{"compound": "PuRu2", "space_group": "P63/mmc", "method": "TASK", "remark": "doubtful", "density of states within about 0.4 eV of the Fermi level [states/eV per atom]": 1.632, "spin polarisation near the Fermi level [%]": 57.59, "largest spin moment on one atom [μB]": 5.341}
{"compound": "gadolinium cuprate (Gd2CuO4)", "space_group": "I4/mmm", "system": "at 2 gigapascals", "method": "PBEsol", "volume [Å³ per atom]": 12.4, "measured": "Gd2CuO4 (I4/mmm) at ambient pressure: volume = 12.75 Å³/atom (diffraction)"}
{"compound": "CuInTe2", "space_group": "I-42d", "system": "+2% biaxial strain in the (001) plane", "method": "r2SCAN", "calculated smallest direct gap [eV]": 0.322, "measured": "unstrained CuInTe2 (I-42d): band gap = 0.95 eV"}
{"compound": "GaAl2B2Sb5", "space_group": "R3m", "system": "at 6 gigapascals", "method": "PBEsol", "calculated band gap [eV]": 0.00}
{"compound": "YbPt", "space_group": "Pm-3m", "method": "r2SCAN", "remark": "doubtful: the average over energy may be far from the value at the Fermi level itself, and can even change the other way", "density of states within about 0.2 eV of the Fermi level [states/eV per atom]": 9.296}
{"compound": "LiH3NBr", "space_group": "P21", "method": "HSE06+BSE", "binding energy of the lowest direct exciton [eV]": 0.917, "energy of the lowest bright exciton [eV]": 4.921, "refractive index at 589 nm with excitons": 1.800}
{"compound": "Fe7InN2", "space_group": "Fm-3m", "system": "+0.75% biaxial strain in the (001) plane", "method": "HSE06", "remark": "doubtful", "energy relative to the unstrained cell [meV/atom]": 0.786, "mean in-plane stress, positive in tension [GPa]": 1.478}
{"compound": "MgAg2SnTe4", "space_group": "Aem2", "method": "HSE06", "density [g/cm³]": 5.345, "mean distance to the nearest neighbour [Å]": 2.774, "lattice constant a [Å]": 9.183, "lattice constant b [Å]": 9.212, "lattice constant c [Å]": 12.77}